Simulation summary

cubic diamond (C), +1% biaxial strain in the (001) plane by PBE+D3(BJ) (remark: without LO-TO splitting) => highest phonon wavenumber at q = 0 (without LO–TO splitting) 1289 cm⁻¹; vs expt.: unstrained C (diamond, Fd-3m): highest zone-centre phonon = 1332 cm⁻¹ (single crystal, T2g, Raman)
Li2AlBZrO6 (R3m, No. 160) by MACE-MPA-0 (machine-learned potential) (remark: without LO-TO splitting) => highest phonon wavenumber at q = 0 (without LO–TO splitting) 1085 cm⁻¹
stage-1 LiC6, +3% biaxial strain in the (0001) plane, other dimensions held by PET-OMAD-S (machine-learned potential) (remark: without LO-TO splitting) => highest phonon wavenumber at q = 0 (without LO–TO splitting) 1229 cm⁻¹; vs expt.: unstrained LiC6 (P6/mmm): highest zone-centre phonon = 1595 cm⁻¹ (Raman)
Ca2HfSnO6 (I4/m) by MACE-MPA-0 (machine-learned potential) (remark: without LO-TO splitting) => highest phonon wavenumber at q = 0 (without LO–TO splitting) 784 cm⁻¹
ordered Ge2.5Sn0.5N4 (Pm, No. 6) by PET-OMat-S (machine-learned potential) (remark: without LO-TO splitting) => highest phonon wavenumber at q = 0 (without LO–TO splitting) 893 cm⁻¹
TiSiTe, sheet by DFT (r2SCAN) (remark: without LO-TO splitting) => highest phonon wavenumber at q = 0 (without LO–TO splitting) 362 cm⁻¹
CuAu-type CuInSe2, +2% biaxial strain in the (001) plane by PBEsol+D3 (remark: without LO-TO splitting) => highest phonon wavenumber at q = 0 (without LO–TO splitting) 222 cm⁻¹; vs expt.: unstrained CuInSe2 (I-42d): highest zone-centre phonon = 212 cm⁻¹ (unpolarised far-infrared reflectivity)
CsCl-type YZn by DFT (PBE) (remark: without LO-TO splitting) => highest phonon wavenumber at q = 0 (without LO–TO splitting) 138 cm⁻¹
NbRu (Pm-3m, No. 221), on the lattice of HfRu by MACE-MPA-0 (machine-learned potential) (remark: without LO-TO splitting) => highest phonon wavenumber at q = 0 (without LO–TO splitting) 42 cm⁻¹
TiNbCo4 (R-3m, No. 166) by PET-OMat-S (machine-learned potential) (remark: without LO-TO splitting) => highest phonon wavenumber at q = 0 (without LO–TO splitting) 359 cm⁻¹
wurtzite CdS (P63mc, No. 186) by MACE-MPA-0+D3(BJ) (machine-learned potential) (remark: without LO-TO splitting) => highest phonon wavenumber at q = 0 (without LO–TO splitting) 289 cm⁻¹; vs expt.: CdS (F-43m): highest zone-centre phonon = 246 cm⁻¹ (film, 4.1 nm, 100 K, in situ resonant Raman)
LiPO2 (R-3m, No. 166) by DFT (PBE) (remark: without LO-TO splitting) => highest phonon wavenumber at q = 0 (without LO–TO splitting) 537 cm⁻¹
Cu2AlGaO4 (P-3m1) by DFT (PBE) (remark: without LO-TO splitting) => highest phonon wavenumber at q = 0 (without LO–TO splitting) 747 cm⁻¹
Al3N2P (Imm2, No. 44) by PET-OMat-S (machine-learned potential) (remark: without LO-TO splitting) => highest phonon wavenumber at q = 0 (without LO–TO splitting) 639 cm⁻¹
SrFI (P63/mmc, No. 194) by DFT (PBEsol) (remark: without LO-TO splitting) => highest phonon wavenumber at q = 0 (without LO–TO splitting) 261 cm⁻¹
CoAl3 (Pm-3m) by DFT (PBEsol) (remark: without LO-TO splitting) => highest phonon wavenumber at q = 0 (without LO–TO splitting) 408 cm⁻¹